DFT results

[LDA+SOC] ordered Hg0.25Cd0.75Te (space group Amm2, no. 38) (remark: without LO-TO splitting): highest zone-center phonon frequency = 154 cm⁻¹
[PBEsol] Ge2NbSb2Zr (space group P4mm, no. 99), -2% biaxial strain in the (001) plane (remark: without LO-TO splitting): highest zone-center phonon frequency = 248 cm⁻¹
[PBEsol] CuIr2Zn (space group P4mm, no. 99) (remark: without LO-TO splitting): highest zone-center phonon frequency = 229 cm⁻¹
[HISS] GeS2 (space group I-42d, no. 122), +2.4% biaxial strain in the (110) plane, other dimensions held (remark: without LO-TO splitting): highest zone-center phonon frequency = 420 cm⁻¹
[PBEsol] CaAuLi (space group Imm2), at 1.5 GPa (remark: without LO-TO splitting): highest zone-center phonon frequency = 384 cm⁻¹
[vdW-DF-cx] NiCu3Ag2 (space group P-3m1) (remark: without LO-TO splitting): highest zone-center phonon frequency = 293 cm⁻¹
[PBEsol] C6Nb3Ta2Ti (space group P3m1, no. 156) (remark: without LO-TO splitting): highest zone-center phonon frequency = 687 cm⁻¹
[PBEsol] CNV2W2 (space group I-4m2, no. 119) (remark: without LO-TO splitting): highest zone-center phonon frequency = 738 cm⁻¹
[PBEsol] Al2Se4Te (space group I4/m, no. 87), -3% uniaxial strain along [110], other dimensions held (remark: without LO-TO splitting): highest zone-center phonon frequency = 403 cm⁻¹
[PBEsol] ordered Mg0.25Cd0.25Zn0.5 (space group I4/mmm, no. 139), on the lattice of MgAuZn2 (remark: without LO-TO splitting): highest zone-center phonon frequency = 276 cm⁻¹
[HSE06] AsAu2Ca2Sb (space group P3m1, no. 156) (remark: without LO-TO splitting): highest zone-center phonon frequency = 213 cm⁻¹
[SevenNet-l3i5 (machine-learned potential)] Cu3Ta (space group Pm-3m, no. 221) (remark: without LO-TO splitting): highest zone-center phonon frequency = 145 cm⁻¹
[PBEsol] BIn4Sb5 (space group Imm2, no. 44), +1% biaxial strain in the (001) plane (remark: without LO-TO splitting): highest zone-center phonon frequency = 522 cm⁻¹
[HSE06] AlW (space group Fd-3m, no. 227) (remark: without LO-TO splitting): highest zone-center phonon frequency = 359 cm⁻¹
[PBEsol] Rh3Ru (space group P-6m2, no. 187) (remark: without LO-TO splitting): highest zone-center phonon frequency = 260 cm⁻¹
[r2SCAN] O4RbSe (space group P-1, no. 2), on the lattice of KSeO4 (remark: without LO-TO splitting): highest zone-center phonon frequency = 980 cm⁻¹
[HSE06] ZnIn2GeN4 (space group I-42m) (remark: without LO-TO splitting): highest zone-center phonon frequency = 717 cm⁻¹
[r2SCAN] Ni2Ag2Zn (space group I4/mmm) (remark: without LO-TO splitting): highest zone-center phonon frequency = 246 cm⁻¹
[PBEsol] H4Lu2S2Sr (space group I4/mmm, no. 139), -0.5% uniaxial strain along [100] (remark: without LO-TO splitting): highest zone-center phonon frequency = 1102 cm⁻¹
[PBEsol] CaV2O6 (space group C2/m), +0.5% uniaxial strain along [001] (remark: without LO-TO splitting): highest zone-center phonon frequency = 996 cm⁻¹ [measured: unstrained CaV2O6 (C2/m): highest zone-centre phonon 958 cm⁻¹ (powder, Raman spectroscopy)]
[HSE06] YSc3In2N6 (space group P3m1), +4.5% biaxial strain in the (10-10) plane (remark: without LO-TO splitting): highest zone-center phonon frequency = 622 cm⁻¹
[r2SCAN] In2S2Se2Zn (space group P1, no. 1), at 4 GPa (remark: without LO-TO splitting): highest zone-center phonon frequency = 335 cm⁻¹
[PBEsol] Ni2Sc3Zn (space group P4/mmm, no. 123) (remark: without LO-TO splitting): highest zone-center phonon frequency = 271 cm⁻¹
[HISS] Mg2PdSc2 (space group I4/mmm, no. 139) (remark: without LO-TO splitting): highest zone-center phonon frequency = 271 cm⁻¹
[PBEsol] SSeTe2Zn4 (space group P3m1, no. 156) (remark: without LO-TO splitting): highest zone-center phonon frequency = 303 cm⁻¹
[PBEsol] As2Cu3Y (space group P-3m1, no. 164), on the lattice of YCu3P2 (remark: without LO-TO splitting): highest zone-center phonon frequency = 267 cm⁻¹
[PBEsol] HgNa2S3SeSi (space group Cm, no. 8), on the lattice of Ag2HgSiS3Se (remark: doubtful: a control may not isolate what it is meant to, or may not be quite as described; without LO-TO splitting): highest zone-center phonon frequency = 546 cm⁻¹
[r2SCAN] AgBr6Fr2Lu (space group Fm-3m, no. 225), -1.5% uniaxial strain along [110] (remark: without LO-TO splitting): highest zone-center phonon frequency = 185 cm⁻¹
[PBEsol] InGaAlBAs4 (space group I-4), on the lattice of InGaAlBP4 (remark: without LO-TO splitting): highest zone-center phonon frequency = 649 cm⁻¹
[HSE06+D3] Cl2O2S (space group Fdd2, no. 43), at 4 GPa (remark: doubtful: it relaxed to a cell whose proportions differ from the given one's by over 8%; without LO-TO splitting): highest zone-center phonon frequency = 1428 cm⁻¹
[rVV10] SbSnTe3 (space group P21/m, no. 11), on the lattice of GeSbTe3 (remark: without LO-TO splitting): highest zone-center phonon frequency = 162 cm⁻¹
[MACE-MPA-0 (machine-learned potential)] AsNb5P5Ta (space group Imm2, no. 44) (remark: without LO-TO splitting): highest zone-center phonon frequency = 306 cm⁻¹